Crystal; Space group; System; Functional; Work function φ [eV]; experiment
tetragonal PrRhGe3; I4mm; (110)-oriented surface; r2SCAN meta-GGA; 4.06; -
triclinic Fe13Pb2; P-1; (010)-oriented surface; r2SCAN meta-GGA; 4.24; -
hexagonal TiVB4; P6/mmm; (11-24)-oriented surface; r2SCAN meta-GGA; 4.52; -
hexagonal LaAu2Zn3; P6/mmm; (21-31)-oriented surface; r2SCAN meta-GGA; 3.83; -
orthorhombic HoIrSi2; Cmcm; (100)-oriented surface; r2SCAN meta-GGA; 4.27; -
orthorhombic nickel monosilicide; Pnma; (111)-oriented surface, spin polarization neglected; DFT (PBEsol); 4.76; NiSi (Pnma): work function = 4.84 eV
rhombohedral SnSb3; R-3m; (02-21)-oriented surface; r²SCAN+rVV10; 4.77; -
tetragonal Sc7In3N2; I4/mmm; (001)-oriented surface; r2SCAN meta-GGA; 3.62; -
trigonal tin ditelluride; P-3m1; (01-12)-oriented surface; r2SCAN meta-GGA; 5.38; -
VW2Mo2; C2/m; (31-1) surface; r2SCAN meta-GGA; 3.71; -
tetragonal BaCu2Sb2; P4/nmm; (112)-oriented surface; r2SCAN meta-GGA; 3.79; -
fcc zirconium; -; (110)-oriented surface; r2SCAN meta-GGA; 3.17; Zr (P63/mmc): work function = 4.05 eV (photoelectric measurement)
monoclinic Pr4Ni3C5; C2/m; (100)-oriented surface, spin polarization neglected; r2SCAN meta-GGA; 2.81; -
Ba2Ga3Sn; Fmmm; (011) surface; r2SCAN meta-GGA; 2.71; -
Ta3P; P42/n; (120) surface; r2SCAN meta-GGA; 4.06; -
tetragonal Mg5Ag3; I4/mcm; (111)-oriented surface; r2SCAN meta-GGA; 3.80; -
Ba3O2Cl; C2/m; (10-1) surface; r2SCAN meta-GGA; 2.31; -
monoclinic Nb2VC3; C2/m; (20-1)-oriented surface; r2SCAN meta-GGA; 3.79; -
tetragonal Hf4MoN4; I4/m; (100)-oriented surface; r2SCAN meta-GGA; 2.68; -
HfRh3B; Pm-3m; (221) surface; r2SCAN meta-GGA; 4.49; -
orthorhombic Sm3Ga2Sn3; Cmcm; (010)-oriented surface; r2SCAN meta-GGA; 4.25; -
orthorhombic BaMgZn2; Pnma; (001)-oriented surface; r2SCAN meta-GGA; 2.65; -
Sc4NbN5; I4/m; (310) surface; r2SCAN meta-GGA; 2.32; -
EuDyCuS3; Pnma; (101) surface; r²SCAN+rVV10; 3.87; -
cubic CoBe2; Fd-3m; (100)-oriented surface; r2SCAN meta-GGA; 4.42; -
orthorhombic Zr3ZnN; Cmcm; (011)-oriented surface; r²SCAN+rVV10; 3.65; -
orthorhombic LaNiIn4; Cmcm; (112)-oriented surface, spin polarization neglected; r²SCAN+rVV10; 4.03; -
sudburyite (PdSb); P63/mmc; (10-11) surface; DFT (PBEsol); 4.68; -
orthorhombic Mg2MnPd6; Pnma; (001)-oriented surface; r2SCAN meta-GGA; 4.13; -
YPd2Ge; Pnma; (110) surface; r2SCAN meta-GGA; 4.11; -
orthorhombic LiCo3Ga4; Pmmm; (001)-oriented surface; r2SCAN meta-GGA; 3.30; -
tetragonal Ni2MnGa; I4/mmm; (213)-oriented surface; r2SCAN meta-GGA; 4.38; -